DFT results

| Compound | Symmetry | System | expt. | Functional | Cell volume per atom [Å^3/atom] |
|---|---|---|---|---|---|
| Ga2Se2Te | R-3m | - | Ga2Se2Te (I41md): volume = 28.26 Å³/atom (diffraction) | PBE+D3(BJ) | 23.1 |
| Bi-V | - | - | Bi (R-3m): volume = 35.39 Å³/atom (diffraction) | PET-OMAD-S (machine-learned potential) | 29.9 |
| ZrTi₃N₄ | P4/mmm, No. 123 | - | - | GFN1-xTB (tight binding) | 9.5 |
| InAl₂P₃ | P3m1, No. 156 | -1% strain applied along the [1-100] axis | - | GFN1-xTB (tight binding) | 23.0 |